PET-OMAD-S (machine-learned potential) run on MoSiC₂ [P4̄m2] finished: cell volume per atom = 11.5 A^3/atom
PET-OMat-S (machine-learned potential) run on AgZn2GaO4 [P2/m], -1.2% uniaxial strain along [001] finished: cell volume per atom = 11.8 A^3/atom
BLYP run on Hf₂CaBaO₆ [P4/mmm] finished: cell volume per atom = 14.8 A^3/atom
PET-OMAD-S (machine-learned potential) run on HfWTi2Si4 [Pm], -1% uniaxial strain along [010] finished: cell volume per atom = 14.8 A^3/atom
PBE run on Mo₃NbC₂N₂ [P3m1], +3.6% isotropic strain within the (0001) plane finished: cell volume per atom = 11.1 A^3/atom
PBEsol run on Hf₂PbCaO₆ [P4/mmm] finished: cell volume per atom = 13.8 A^3/atom
r²SCAN run on rutile-type WO₂ finished: cell volume per atom = 11.1 A^3/atom; vs experimental value: WO2 (P21/c): volume 11.09 Å³/atom (diffraction)
PET-MAD-S 1.6 (machine-learned potential) run on AlGaIn₂N₄ [P3m1] finished: cell volume per atom = 13.2 A^3/atom
LDA run on GePb4C5 [R3m] finished: cell volume per atom = 15.7 A^3/atom
PBEsol run on NbWCSi [R3m] finished: cell volume per atom = 13.4 A^3/atom
PET-OMAD-S (machine-learned potential) run on SnHfO₄ [I4₁/a], at 4 GPa finished: cell volume per atom = 11.0 A^3/atom
PBE run on Sn₃Cu₂Au [Cm], +0.75% isotropic strain within the (001) plane finished: cell volume per atom = 21.0 A^3/atom